HfTaSn$_{2}$S$_{8}$, sheet, +1.5% in-plane biaxial strain
functional: LDA
computed bandgap: 0.0 eV

In$_{5}$Ga$_{3}$Se$_{5}$S$_{3}$ (Pm), (001) plane strained biaxially by +3%, remaining dimensions unchanged
functional: HSE06@PBE
computed bandgap: 0.9 eV

CrCS (Pmn2$_{1}$)
functional: GGA-PBEsol
computed bandgap: 0.0 eV

Ga3Al2P3As2 (Imm2)
functional: HSE06
computed bandgap: 2.2 eV

boron nitride (P-6m2), under 0.5 GPa
functional: HSE06@PBE
computed bandgap: 5.6 eV
lab value: BN (P-6m2) at ambient pressure: optical gap = 6.04 eV (deep-UV cryogenic micro-photoluminescence of the exciton)

MoReS$_{4}$, sheet, +6% in-plane biaxial strain
functional: r²SCAN
computed bandgap: 0.0 eV

rutile (titanium dioxide), uniaxial strain ∥ [001]: +1.2%
functional: GW (G0W0@PBE)
computed bandgap: 3.0 eV
lab value: unstrained TiO2 (rutile, P42/mnm): band gap = 3.02 eV (direct)

monoclinic gallium(III) sulfide (Cc), [100]–[010] shear strain: +6.75%
functional: SCAN
computed bandgap: 1.9 eV
lab value: unstrained Ga2S3 (monoclinic, Cc): band gap = 3.05 eV (single crystal, 300 K, thermoreflectance)

ZrVCSi (R3m)
functional: GGA-PBEsol
computed bandgap: 0.0 eV

TiGa$_{3}$N$_{4}$ (Pm-3m)
functional: GGA-PBEsol
computed bandgap: 0.0 eV

ThRu$_{3}$Si$_{2}$ (P6/mmm)
functional: LDA
computed bandgap: 0.0 eV

WNb$_{2}$Mo$_{3}$Co$_{7}$ (R3m), (11-20) plane strained biaxially by +1.5%, remaining dimensions unchanged
functional: GGA-PBEsol
computed bandgap: 0.0 eV

Mg$_{3}$Zn$_{5}$S$_{4}$Se$_{4}$ (Pm), uniaxial strain ∥ [010]: -0.75%
functional: HSE06@PBE
computed bandgap: 2.9 eV

WSeTe (P-6m2), using the TiSeTe cell parameters
functional: optB88-vdW
computed bandgap: 0.0 eV

CaAl2TiO6 (R32)
functional: r²SCAN
computed bandgap: 2.5 eV

Al$_{3}$GaAs$_{4}$ (P-43m)
functional: r²SCAN
computed bandgap: 1.5 eV
lab value: Ga0.25Al0.75As (alloy, F-43m): band gap = 2.0 eV (300 K, indirect, Schottky barrier photoresponse)

Hf$_{2}$ZrTiO$_{8}$ (Cm)
functional: HSE06
computed bandgap: 4.4 eV

matlockite-type bismuth oxychloride, uniaxial strain ∥ [110]: +3%
functional: LDA
computed bandgap: 2.4 eV
lab value: unstrained BiOCl (matlockite (PbFCl type), P4/nmm): band gap = 3.46 eV (single crystal, indirect)

Ca$_{2}$CuBiO$_{4}$ (P4/mmm)
functional: r2SCAN+D3(BJ)
computed bandgap: 0.0 eV

HfZr$_{3}$S$_{8}$ (P-4m2)
functional: B3LYP
computed bandgap: 2.1 eV

In$_{4}$PAs$_{2}$Sb (P3m1), P3m1 atomic arrangement with 40% mixed pairs
functional: AM05
computed bandgap: 0.0 eV

NiAs-type chromium monotelluride, AFM, alternating (0001) planes
functional: LDA
computed bandgap: 0.0 eV
lab value: CrTe (B8_1 (NiAs type), P63/mmc): band gap = 0 eV (metallic, no gap)

Pt2CuAl6 (I4/mmm), -0.75% biaxial strain in the (001) plane
functional: revPBE
computed bandgap: 0.0 eV

BST50 (P4/mmm), (001) biaxial strain, ε = +1.5%
functional: LDA
computed bandgap: 1.6 eV
lab value: Ba0.5Sr0.5TiO3 (alloy, Pm-3m): optical gap = 3.05 eV (film, spin-coated at 5500 rpm on Si(100), annealed 850 C, reflectance Tauc plot)

PZT 50/50 (Fm-3m)
functional: WC
computed bandgap: 2.3 eV

HgCdSTe (P3m1), using the HgZnSTe cell parameters
functional: PBE+D4
computed bandgap: 0.0 eV

HgZnSSe (P3m1)
functional: WC
remark: doubtful: the gap is so narrow that the bands may be crossed or inverted
computed bandgap: 0.1 eV

ZrO2 (P42/nmc)
functional: B3LYP
computed bandgap: 6.1 eV
lab value: band gap = 5.8 eV (tetragonal)

MgZn4O5 (R3m)
functional: GGA-PBE
computed bandgap: 0.9 eV
lab value: Zn0.8Mg0.2O (alloy, wurtzite, P63mc): optical gap = 3.75 eV (film, 300 K, nominal composition, Mg fraction 0.1725 by EDX, Tauc plot of absorption)

Ti$_{4}$C$_{3}$Si (P6$_{3}$/mmc)
functional: r²SCAN
computed bandgap: 0.0 eV

HfTi$_{3}$Si$_{2}$Ge$_{2}$ (Pm), uniaxially strained by -3.6% along [100], zero transverse strain
functional: r²SCAN
computed bandgap: 0.0 eV

ZnCdW$_{2}$O$_{8}$ (P2)
functional: mBJ
computed bandgap: 4.1 eV